First-principles data

Crystal; Symmetry; System; Theory; Remark; Result; lab value
V2WMoS8; No. 187; (0001) in-plane biaxial strain of -0.75%; rev-vdW-DF2; -; magnetic moment 0.11 Bohr magnetons per atom; -
InAlPAs; R3m; +2.25% shear strain between [1-100] and [0001]; MACE-MPA-0 (machine-learned potential); without LO-TO splitting; top zone-centre optical mode 364 cm^-1; -
BaCr2B2O7; No. 5; -; PBE+U; -; "unit cell dimension a 8.794 Å; lattice constant b 5.052 Å; unit-cell edge length c 9.604 Å; interaxial angle β in the conventional cell 116.4 degrees"; -
L12 La3In; Pm-3m; -; MACE-MPA-0 (machine-learned potential); -; average volume per atom 32.7 Å³/atom; volume = 32.88 Å³/atom (diffraction)
Pb2CuH6; I4/mmm; -; r2SCAN; -; formation enthalpy 0.39 eV per atom; -
SrGaAl2Si; No. 164; uniaxially strained by +2% along [1-100]; PBE; -; average volume per atom 23.7 Å³/atom; -
MoSiC2; No. 156; at a pressure of 16 GPa; PBEsol; -; "unit cell dimension a 3.024 Å; unit-cell edge length c 10.83 Å; volumetric mass density 5.736 g/cm^3; average nearest-neighbor distance ⟨dNN⟩ 1.887 Å; minimum first-shell coordination distance d_min of C 1.838 Å; largest C–ligand distance in the first coordination shell 2.055 Å"; -
Ca3SnBr8; No. 156; -; rev-vdW-DF2; -; reciprocal of the direction-averaged inverse hole effective mass 2.721 m_0; -
Fe2CuPtB4; Pm; -; PBEsol; -; formation enthalpy -0.15 eV per atom; -
Sb2S3; P61; at 2 GPa; LDA; -; "volumetric mass density 4.540 g/cm^3; average nearest-neighbor distance ⟨dNN⟩ 2.477 Å; mean first-shell distance at the Sb site 2.638 Å"; Sb2S3 (Pnma) at ambient pressure: density = 4.64 g/cm³ (288 to 298 K)
B3 ZnO; -; (110) in-plane biaxial strain of -1.5%; WC; -; "E_strain 3.611 meV/atom; direction-averaged in-plane stress σip (positive for tension) -3.131 GPa"; -
NbSiC2; No. 156; -; PET-OMAD-S (machine-learned potential); -; B0 197 GPa; -
Pt3NiSi4; Pm; -; PET-OMat-S (machine-learned potential); without LO-TO splitting; top zone-centre optical mode 427 cm^-1; -
NbRuCuAl; Pmmm; +2.4% biaxial strain in the (001) plane; r2SCAN; -; "N(E) within ~0.2 eV of EF 0.475 states/eV per atom; ⟨vF⟩ 5.224 10⁵ m/s; E_strain 20.65 meV/atom; direction-averaged in-plane stress σip (positive for tension) 9.204 GPa"; -
WMoS4; No. 187; (0001) in-plane biaxial strain of +1.5%; PBE+D3(BJ); -; average volume per atom 17.8 Å³/atom; -
B2PN; -; 2D slab, uniaxial Δa/a0 = -0.8%, with a the shortest lattice vector; PBE; -; calculated energy band gap 1.60 eV; -
Tl2Mn2O3; No. 96; -; PBE+U; -; magnetic moment 0.00 Bohr magnetons per atom; -
rutile SnO2; P42/mnm; -; LDA; -; "unit cell dimension a 4.730 Å; unit-cell edge length c 3.199 Å; volumetric mass density 6.993 g/cm^3; average nearest-neighbor distance ⟨dNN⟩ 2.047 Å"; a = 4.73, c = 3.18 Å (cassiterite), density = 6.99 g/cm³ (cassiterite, gem-quality mineral)
Cu2O; Pn-3m; +2.4% biaxial strain in the (001) plane, other dimensions held; rigid-ion Morse (force field); -; "E_strain 9.394 meV/atom; direction-averaged in-plane stress σip (positive for tension) 4.520 GPa"; -
WTa3Se4Te4; No. 156; -; rVV10; -; formation enthalpy -0.37 eV per atom; -
Al2GaP2As; No. 156; uniaxially strained by +1% along [11-20]; PBEsol; -; calculated Eg (direct) 1.427 eV; -
NbW2Mo3C6; No. 156; +4.5% strain along [11-20], no Poisson relaxation; revTPSS; -; N(E) within ~0.4 eV of EF 0.301 states/eV per atom; -
PbCdTe2; No. 156; -; PBEsol; -; formation enthalpy -0.22 eV per atom; -
Ru3SiGe4; No. 156; -; r2SCAN; -; formation enthalpy 0.10 eV per atom; -